Calculated properties

DFT (r2SCAN) gives zincite (ZnO) a mean atomic volume of 12 Å³ per atom. When it is measured, the volume is 11.90 Å³/atom (293 K, diffraction).